Calculated properties

PBE+D3(BJ) run on triclinic GaAlO3 in P-1, In dopant on an Al site (InAl), site fraction 1/6 finished: theoretical width of the largest electronic gap close to EF = 2.924 eV, theoretical occupied-unoccupied gap = 2.924 eV; vs measured: GaAlO3 (alloy, R-3c): band gap 6.45 eV (film, XPS energy-loss onset)
LDA run on PtNi7 in C2/m finished: density of states N(E) averaged over approximately EF ± 0.4 eV = 1.579 states/eV per atom, spin polarisation in the vicinity of the Fermi level = -53.22 %, largest local spin magnetic moment μ_spin = 0.699 Bohr magnetons
LDA run on CuInSe2 in R3m, (11-20) surface, 8.2 Å film finished: conduction band minimum below the vacuum level = 4.79 eV; vs measured: CuInSe2 (chalcopyrite, I-42d): electron affinity 4.6 eV (300 K)
revPBE run on orthorhombic Hf3ZnN in Cmcm, neutral interstitial Zn (Zn_i), 30 atoms per supercell, pure elements as reference (remark: doubtful: it includes the strain energy of another functional's geometry) finished: E_f = 3.69 eV
r2SCAN run on hexagonal CaCu5 in P6/mmm finished: ΔEf = -0.11 eV atom⁻¹
PBEsol run on monoclinic Y3Sc2InN6 in Cm finished: lattice parameter along the a axis = 14.62 Å, cell length b = 3.322 Å, c = 6.595 Å, mass per unit volume = 5.910 g/cm³, ⟨dNN⟩ = 2.292 Å, lattice parameter β (conventional cell) = 102.9 degrees
PBE+D3(BJ) run on 3R-tungsten disulfide, free-standing 2D crystal, 2 layers thick (remark: doubtful) finished: valence band maximum below the vacuum level = 5.21 eV; vs measured: WS2 (R3m): ionisation energy 5.74 eV (film, 1 layer)
PBEsol run on AuCu2Sn3 in C2/m, (110) surface, 8.2 Å film finished: density of states N(E) averaged over approximately EF ± 0.2 eV = 0.464 states/eV per atom
PBEsol run on Cu2O in Pn-3m, (111) surface, 9.8 Å film finished: surface energy σ = 0.91 J m-2
r2SCAN run on cubic silver iodide in F-43m, Na dopant on an Ag site (NaAg), site fraction 1/16 finished: lattice parameter along the a axis = 6.605 Å, average distance from the dopant site to its 4 nearest neighbors = 3.028 Å, volume change per atom = 1.308 %
PET-MAD-S 1.6 (machine-learned potential) run on cubic Y4CaCdSe8 in F-43m finished: ΔEf = -1.98 eV atom⁻¹
MACE-MPA-0 (machine-learned potential) run on rhombohedral ordered Mg0.6Zn0.4O in R-3m, neutral Mg-site vacancy (VMg) (site 2 of 2), 40 atoms per supercell, pure elements as reference finished: E_f = 5.83 eV
PBEsol run on hexagonal silicon carbide in P6_3/mmc finished: lattice parameter along the a axis = 2.855 Å, c = 4.739 Å, mass per unit volume = 3.981 g/cm³, ⟨dNN⟩ = 2.030 Å, minimum nearest-neighbour distance = 2.030 Å; vs measured: SiC (α, P63mc): density 3.2 g/cm³ (ceramic, sintered)
r2SCAN+rVV10 run on NaMgF3 in Pnma, (001) surface, 5.4 Å film finished: theoretical Eg (direct) = 6.501 eV
rev-vdW-DF2 run on α-Hg2MoO4 in C2/c finished: harmonic average of the effective mass of holes over crystal directions = 0.553 m₀
r2SCAN run on tetragonal In2PN in P-4m2, neutral In-site vacancy (VIn), cell size N_atoms = 32 finished: net spin magnetic moment per cell = 0.905 Bohr magnetons, largest local spin magnetic moment μ_spin = 0.241 Bohr magnetons
r2SCAN run on tr6-calcium digermanide, neutral interstitial Ca (Ca_i), cell size N_atoms = 24 finished: maximum host-atom displacement Δr_max = 0.301 Å
optB88-vdW run on alpha-GeSe in Pnma, sheet, 2 layers finished: conduction band minimum below the vacuum level = 3.79 eV; vs measured: GeSe (Pnma): electron affinity 4.27 eV (ionisation energy less the band gap)
LDA run on rhombohedral indium sulfide in R-3c, (0001) slab, 11.9 Å thick film (remark: doubtful: it includes the strain energy of another functional's geometry) finished: surface energy σ = 0.28 J m-2
SevenNet-l3i5 (machine-learned potential) run on rhombohedral Mg2AsCl in R3m (remark: doubtful: it relaxed to a cell whose proportions differ from the given one's by over 8%) finished: volume per atom = 26.4 A^3/atom
PBEsol run on wolframite-type scandium tantalate in P2/c, (001) slab, 5.2 Å thick film finished: theoretical electronic band gap = 2.88 eV
PBE run on rhombohedral Ge3C in R3m, neutral C-site vacancy (VC), cell size N_atoms = 28 finished: mean outward NN displacement Δr around the defect = -0.218 Å, maximum host-atom displacement Δr_max = 1.533 Å
PBEsol run on HfZr2N3 in Immm, (001) surface, 4.8 Å film finished: surface energy σ = 2.90 J m-2
PBEsol run on CaCo2As2, (101)-oriented film, film thickness ~7 Å, plane indexed on the ordered lattice finished: work function = 4.52 eV